{"formula": "PrAgO", "sg": "P4/nmm", "xc": "hybrid DFT (HSE06)", "mean atomic volume [A^3/atom]": 20.6}
{"formula": "Ga4Al3N7", "sg": "R3m", "xc": "DFT (PBEsol)", "mean atomic volume [A^3/atom]": 11.0}
{"formula": "Ta2CrCo3", "sg": "R-3m", "xc": "SevenNet-0 (machine-learned potential)", "mean atomic volume [A^3/atom]": 12.9}
{"formula": "Al2Ga2TeSSe4", "sg": "Pm", "xc": "DFT (LDA)", "mean atomic volume [A^3/atom]": 22.8}
{"formula": "Cd2ZnSe2Te", "sg": "I-4m2", "xc": "DFT (r2SCAN)", "mean atomic volume [A^3/atom]": 28.6}
{"formula": "LaOs2Al2B", "sg": "P4/mmm", "xc": "hybrid DFT (HSE06)", "mean atomic volume [A^3/atom]": 16.7}
{"formula": "zinc-blende BP", "sg": "F-43m", "case": "-1.2% biaxial strain in the (111) plane", "experiment": "unstrained BP (F-43m): volume 11.77 Å³/atom (diffraction)", "xc": "PET-MAD-S 1.6 (machine-learned potential)", "mean atomic volume [A^3/atom]": 11.5}
{"formula": "Ba2CuAl7", "sg": "P-4m2", "xc": "DFT (LDA)", "mean atomic volume [A^3/atom]": 21.7}
{"formula": "Ga7AlAs7Sb", "sg": "R3m", "xc": "GFN1-xTB (tight binding)", "mean atomic volume [A^3/atom]": 24.4}
{"formula": "Ru3NiSi2", "sg": "P-4m2", "xc": "DFT (PBEsol)", "mean atomic volume [A^3/atom]": 13.9}
{"formula": "half-Heusler ZrIrAs", "xc": "DFT (r2SCAN)", "mean atomic volume [A^3/atom]": 19.2}
{"formula": "Mg3Zr", "sg": "Cmmm", "xc": "PET-OMat-S (machine-learned potential)", "mean atomic volume [A^3/atom]": 22.4}